CaSrZr2O6 (P4/mmm); BLYP; average volume per atom 14.7 Å³ per atom
HfTi3Ge2Si6 (P2), +0.75% isotropic strain within the (001) plane; GGA-PBE; average volume per atom 15.4 Å³ per atom
Zn2HfSnO6 (R3), +1% isotropic strain within the (0001) plane; GGA-PBE; average volume per atom 12.0 Å³ per atom
AlBN2 (P-6m2), at 1 GPa; PBE+D3; average volume per atom 12.0 Å³ per atom
WAl4 (Cm), +1% [001] uniaxial strain; GGA-PBEsol; average volume per atom 16.0 Å³ per atom
BaAu2 (P6/mmm); PBE+D3; average volume per atom 28.3 Å³ per atom; vs experiment: volume 27.44 Å³/atom (diffraction)
Ti2SiGeO8 (Immm), +0.5% isotropic strain within the (001) plane; r²SCAN; average volume per atom 9.6 Å³ per atom
KAg2BN2 (I4/mmm); GGA-PBEsol; average volume per atom 14.6 Å³ per atom
TaW2Mo3N6 (P3m1), -0.75% isotropic strain within the (11-20) plane; GGA-PBE; average volume per atom 12.0 Å³ per atom
niobium metal, +1% isotropic strain within the (001) plane; optB88-vdW; average volume per atom 18.4 Å³ per atom; vs experiment: unstrained Nb (Im-3m): volume 18.56 Å³/atom (diffraction)
ScNbO4 (I41/a), at 5 GPa; r²SCAN; average volume per atom 10.7 Å³ per atom
Ta2Ir3Cu3 (P-4m2), at 15 GPa; GGA-PBEsol; average volume per atom 13.2 Å³ per atom
CdIn4As4S (R3m); GGA-PBEsol; average volume per atom 27.6 Å³ per atom
Mn2Ir2SnSi (Pmn21), +2% isotropic strain within the (001) plane; GGA-PBE; average volume per atom 16.1 Å³ per atom
WMoS4 (P-6m2); SevenNet-l3i5+D3(BJ) (machine-learned potential); average volume per atom 17.5 Å³ per atom
CdHgPbSe3 (P-6); GGA-PBE; average volume per atom 28.4 Å³ per atom
HfW2TiO8 (P2/m); GGA-PBEsol; average volume per atom 11.3 Å³ per atom
TaSiC2 (P63mc); SevenNet-l3i5 (machine-learned potential); average volume per atom 12.4 Å³ per atom
h-boron nitride, -0.75% isotropic strain within the (0001) plane; DFT-LDA; average volume per atom 8.5 Å³ per atom; vs experiment: unstrained BN (P63/mmc): volume 9.04 Å³/atom (diffraction)
alpha-germanium monotelluride (R3m); rev-vdW-DF2; average volume per atom 27.5 Å³ per atom; vs experiment: GeTe (Fm-3m): volume 27.27 Å³/atom (diffraction)
ScCu2GaO4 (P-3m1); SevenNet-l3i5 (machine-learned potential); average volume per atom 12.2 Å³ per atom
W2Mo2SSe7 (P3m1), -0.8% isotropic strain within the (0001) plane; GFN1-xTB (tight binding); average volume per atom 18.8 Å³ per atom
HfZrO4 (Pc); MACE-MPA-0 (machine-learned potential); average volume per atom 12.0 Å³ per atom
Cd4SSeTe2 (Pm); GGA-PBEsol; average volume per atom 30.1 Å³ per atom
Y3ScIn2N6 (Pmmm), +3% isotropic strain within the (001) plane; PET-OMAD-S (machine-learned potential); average volume per atom 13.9 Å³ per atom
ZrS2 (Pbcn); GGA-PBE; average volume per atom 22.6 Å³ per atom
MoC (P63/mmc), at 10 GPa; CHGNet 0.3.0 (machine-learned potential); average volume per atom 10.3 Å³ per atom
CrVO4-type iron(III) phosphate, -1% isotropic strain within the (001) plane; GGA-PBE; average volume per atom 11.2 Å³ per atom; vs experiment: unstrained FePO4 (P3121): volume 13.62 Å³/atom (173 K, diffraction)
fluorite TiO2 (Fm-3m), at 6 GPa; GGA-PBE; average volume per atom 9.2 Å³ per atom; vs experiment: TiO2 (P42/mnm) at ambient pressure: volume 10.39 Å³/atom (300 K, diffraction)
CdHgSe2 (P3m1), -4.5% biaxial strain in the (11-20) plane; PET-MAD-S 1.6 (machine-learned potential); average volume per atom 28.3 Å³ per atom
HfZr2TiO8 (C222); GGA-PBEsol; average volume per atom 13.4 Å³ per atom
MoReTe4 (Cm), -0.5% [010] uniaxial strain; PBE+D3(BJ); average volume per atom 24.5 Å³ per atom